{"formula": "SrKCO3F", "sg": "P-6m2", "case": "+3% uniaxial strain along [0001]", "observed": "unstrained SrKCO3F (P-6m2): size of the birefringence = 0.1049 (at 1064 nm, refractive indices measured at five wavelengths)", "xc": "PBEsol", "lowest optical phonon frequency at Γ (imaginary shown as negative) [cm^-1]": 71.37, "⟨ε∞⟩": 2.351, "isotropically averaged refractive index n(λ → ∞)": 1.533, "ne − no": -0.123}
{"formula": "K2Si4O9", "sg": "P-1", "case": "-2.4% uniaxial strain along [100]", "xc": "HSE06", "calculated minimum direct band gap [eV]": 6.378}